1. rutile cupric fluoride [P4_2/mnm]: DFT-LDA (remark: doubtful: the run may have ended in a false, metastable or unconverged electronic or spin state) density of states within about 0.4 eV of the Fermi energy 0.874 states/eV per atom, largest on-site spin moment 0.000 μ_B [expt.: CuF2 (P21/c): ordered moment 0.75 μB (for Cu, at 1.9 K, by neutron diffraction, on a powder)]
2. L10 VIr: r²SCAN density of states within about 0.4 eV of the Fermi energy 1.029 states/eV per atom
3. PtMn2Ni2 intermetallic [P4/n], (2,2) superlattice: GGA-PBEsol density of states within about 0.4 eV of the Fermi energy 1.427 states/eV per atom
4. CaCo2Ga2 intermetallic [Fddd]: GGA-PBEsol density of states within about 0.4 eV of the Fermi energy 0.698 states/eV per atom
5. HfZrNi2Cu2Al2 [P-3m1], (2,2) superlattice: r²SCAN density of states within about 0.4 eV of the Fermi energy 0.455 states/eV per atom
6. Ti4GeBCP [P-6m2], (2,2) superlattice: vdW-DF density of states within about 0.4 eV of the Fermi energy 0.458 states/eV per atom
7. MnFeIr4Co2 intermetallic [Pmmm], (1,1) superlattice: mBEEF density of states within about 0.4 eV of the Fermi energy 1.051 states/eV per atom, spin polarization ratio near the Fermi energy 7.93 %, largest on-site spin moment 3.065 μ_B
8. NbRu3 intermetallic [P6_3/mmc]: LAK density of states within about 0.4 eV of the Fermi energy 1.117 states/eV per atom
9. ScNi4Zn intermetallic [F-43m]: GGA-PBEsol density of states within about 0.4 eV of the Fermi energy 0.754 states/eV per atom
10. Y2GaSn2 intermetallic [Immm]: r²SCAN density of states within about 0.4 eV of the Fermi energy 0.477 states/eV per atom
11. Co3Cu intermetallic [Imm2]: r2SCAN-L density of states within about 0.4 eV of the Fermi energy 0.939 states/eV per atom, spin polarization ratio near the Fermi energy -67.73 %, largest on-site spin moment 1.657 μ_B
12. hcp nickel: PBEsol+SOC density of states within about 0.4 eV of the Fermi energy 1.649 states/eV per atom, largest on-site spin moment 0.639 μ_B, largest orbital moment magnitude on any atom 0.047 μ_B [expt.: Ni (fcc, Fm-3m): ordered moment 0.6 μB (for Ni, 0 K, neutron diffraction)]
13. Ir4In3Pb3 [P2/m], 1 + 1 superlattice: GGA-PBEsol density of states within about 0.4 eV of the Fermi energy 0.444 states/eV per atom, modulus of rigidity (Hill average) 35.95 GPa, E_Hill 98.83 GPa, VRH Poisson's ratio 0.375, longitudinal sound velocity v_l (polycrystalline) 3.566 km/s, transverse acoustic velocity v_T in polycrystalline form 1.596 km/s
14. CrHfN2 [I41/amd]: r2SCAN+rVV10 density of states within about 0.4 eV of the Fermi energy 0.266 states/eV per atom, spin polarization ratio near the Fermi energy 10.07 %, largest on-site spin moment 2.703 μ_B, orbital magnetic moment of the most magnetic element -0.011 μ_B
15. Zr2Mn2GaGeC2 [P-6m2], (1,1) superlattice: r²SCAN density of states within about 0.4 eV of the Fermi energy 0.447 states/eV per atom, spin polarization ratio near the Fermi energy -15.12 %, largest on-site spin moment 3.237 μ_B
16. Ir3Sn intermetallic [Pm-3m]: LAK density of states within about 0.4 eV of the Fermi energy 0.923 states/eV per atom
17. Y2Hf4C3N3 [P2/m], (1,1) superlattice: GGA-PBEsol density of states within about 0.4 eV of the Fermi energy 0.166 states/eV per atom
18. chromium molybdenum germanide (Cr3Mo3Ge2) [R-3], (2,2) superlattice: r²SCAN density of states within about 0.4 eV of the Fermi energy 0.644 states/eV per atom
19. CaMgLa2Ga8 intermetallic [P-4m2], (1,1) superlattice: r²SCAN density of states within about 0.4 eV of the Fermi energy 0.521 states/eV per atom
20. ruthenium arsenide (Ru3As2) [P-3m1]: MS-PBEl density of states within about 0.4 eV of the Fermi energy 0.688 states/eV per atom
21. SrNiCu2 [R3m]: MVS density of states within about 0.4 eV of the Fermi energy 0.513 states/eV per atom
22. Sc2RuLi intermetallic [Fm-3m]: r²SCAN density of states within about 0.4 eV of the Fermi energy 0.623 states/eV per atom
23. Sr2Pt4SnGeSi2 [P-4m2], 1 + 1 superlattice: WC (remark: doubtful: the cells may differ in a second way, such as a distortion that only some of them made, so their differences needn't come from the stated change) density of states within about 0.4 eV of the Fermi energy 0.459 states/eV per atom
24. Ni2GaSiGe2 [P1]: GGA-PBEsol density of states within about 0.4 eV of the Fermi energy 0.262 states/eV per atom
25. Sc2Zr3Ti3P4 [Pmm2], 1 + 1 superlattice: HSE density of states within about 0.4 eV of the Fermi energy 0.552 states/eV per atom
26. CaYSeS [P4/mmm], (1,1) superlattice: rMS-RPBEl density of states within about 0.4 eV of the Fermi energy 0.297 states/eV per atom
27. ZrNbMo2Si2 [Pmn21]: HISS density of states within about 0.4 eV of the Fermi energy 0.418 states/eV per atom
28. NbAlCo4 [F-43m], 1 + 1 superlattice: DFT-LDA density of states within about 0.4 eV of the Fermi energy 1.237 states/eV per atom
29. barium gallium germanide (BaGa3Ge) [I4mm]: optB88-vdW density of states within about 0.4 eV of the Fermi energy 0.311 states/eV per atom
30. Sc4IrNi2Zn intermetallic [R-3m]: GGA-PBEsol density of states within about 0.4 eV of the Fermi energy 0.657 states/eV per atom
31. HfZrGa2Sn4 [Cmme], 2 + 2 superlattice: GGA-PBEsol density of states within about 0.4 eV of the Fermi energy 0.590 states/eV per atom
32. Mg4Co2Zn3Cd3 [R-3m], 2 + 2 superlattice: GGA-PBEsol density of states within about 0.4 eV of the Fermi energy 0.531 states/eV per atom, spin polarization ratio near the Fermi energy -15.38 %